Calculated properties

We ran r2SCAN on Pd₂Pt₇AuAg in No. 8 ((010) plane strained biaxially by +0.5%) and found that its mean atomic volume is 16 Å³/atom.

We ran PBEsol on MgScTi₄Ni₆ in No. 139 (-1.6% axial strain in the [110] direction) and found that its mean atomic volume is 14 Å³/atom.

When antifluorite Mg2Ge in Fm-3m (+1% biaxial strain in the (111) plane) is calculated with SevenNet-l3i5+D3(BJ) (machine-learned potential), the mean atomic volume is 21 Å³/atom.

We ran PBEsol on MgV₂O₆ in No. 12 and found that its mean atomic volume is 13 Å³/atom. Measurements on it find a volume of 11.28 Å³/atom (diffraction).

When InB₄P₅ in No. 160 is calculated with PET-MAD-S 1.6 (machine-learned potential), the mean atomic volume is 14 Å³/atom.

We ran r2SCAN on InS in No. 225 (under an applied pressure of 1.5 GPa) and found that its mean atomic volume is 22 Å³/atom. When InS (Pnnm) at ambient pressure is measured, the volume is 23.29 Å³/atom (diffraction).

When ZnSnBi2 in P4/mmm is calculated with PBEsol (remark: doubtful: it relaxed to a cell whose proportions differ from the given one's by over 8%), the mean atomic volume is 26 Å³/atom.

We ran PBEsol on BaCdPt in No. 129 ((001) plane strained biaxially by -1.2%) and found that its mean atomic volume is 26 Å³/atom.

We ran MACE-MPA-0 (machine-learned potential) on Ru₃OsTe₄Se₄ in No. 12 (+0.75% axial strain in the [100] direction) and found that its mean atomic volume is 21 Å³/atom.

When La4Rh2Cu3Au in Cm (+2% biaxial strain in the (001) plane) is calculated with PBEsol, the mean atomic volume is 22 Å³/atom.

When Ba3HfTiMnO9 in P3m1 is calculated with PBEsol, the mean atomic volume is 13 Å³/atom.

When TaW₃S₄Se₄ in No. 44 ((010) plane strained biaxially by -0.8%) is calculated with rVV10, the mean atomic volume is 20 Å³/atom.

When Ag₃AsS₃Te in No. 160 is calculated with PET-MAD-S 1.6 (machine-learned potential) (remark: doubtful: it relaxed to a cell whose proportions differ from the given one's by over 8%), the mean atomic volume is 33 Å³/atom.

When LuWO₄ in No. 65 is calculated with r2SCAN, the mean atomic volume is 13 Å³/atom.

When ScNi₂ in No. 227 (under an applied pressure of 5 GPa) is calculated with PBEsol, the mean atomic volume is 13 Å³/atom. As measured, ScNi2 (Fd-3m) at ambient pressure has a volume of 13.72 Å³/atom (diffraction).

We ran r2SCAN on CdGa₂ in No. 139 and found that its mean atomic volume is 19 Å³/atom.

We ran HISS on BaPdBi₂ in No. 63 and found that its mean atomic volume is 31 Å³/atom.

We ran PBEsol on AgCd₂AlSe₄ in No. 1 (P1 ordering, 54% unlike pairs) and found that its mean atomic volume is 26 Å³/atom.

We ran WC on Ni₂CuAl in No. 123 and found that its mean atomic volume is 11 Å³/atom.

When BCl₃ in No. 176 (under an applied pressure of 8 GPa) is calculated with PBEsol+D3, the mean atomic volume is 17 Å³/atom.

We ran PBEsol on TiNbSi₄ in No. 22 (-1.2% axial strain in the [010] direction) and found that its mean atomic volume is 14 Å³/atom.

We ran MACE-MPA-0+D3(BJ) (machine-learned potential) on C₅H₄O₃ in No. 14 (under an applied pressure of 2 GPa) and found that its mean atomic volume is 9 Å³/atom. Experiment gives C5H4O3 (P21/c) at ambient pressure a volume of 9.97 Å³/atom (120 K, diffraction).

We ran MACE-MPA-0+D3(BJ) (machine-learned potential) on Sc₂O₃ in No. 194 and found that its mean atomic volume is 12 Å³/atom. As measured, Sc2O3 (Ia-3) has a volume of 11.96 Å³/atom (diffraction).

We ran LDA on Mn₃Si in No. 194 (spin-parallel state) (remark: doubtful) and found that its mean atomic volume is 10 Å³/atom. In experiments on Mn3Si (Fm-3m), the volume is 11.71 Å³/atom (diffraction).

When MnCu₄Hg₅ in No. 123 is calculated with r2SCAN, the mean atomic volume is 17 Å³/atom.

We ran PBEsol on Cd₄Zn₃S₂Se₅ in No. 160 and found that its mean atomic volume is 20 Å³/atom.

When In₆P₃AsSb₂ in No. 156 (+2% axial strain in the [0001] direction) is calculated with r2SCAN, the mean atomic volume is 30 Å³/atom.

We ran PBEsol on Ta7Cr6 in R-3m and found that its mean atomic volume is 15 Å³/atom.

We ran EAM (force field) on Ni₂Co₅Cu in No. 65 and found that its mean atomic volume is 11 Å³/atom.

When Cu₃Au₂AgPb₂ in No. 38 is calculated with PBEsol, the mean atomic volume is 18 Å³/atom.

We ran HSE06 on CdSr2O3 in Immm and found that its mean atomic volume is 16 Å³/atom.

When α-CF₄ in No. 15 (under an applied pressure of 2 GPa) is calculated with rVV10 (remark: doubtful: two programs disagree under rVV10), the mean atomic volume is 11 Å³/atom. In the lab, CF4 (C2/c) at ambient pressure shows a volume of 13.32 Å³/atom (diffraction).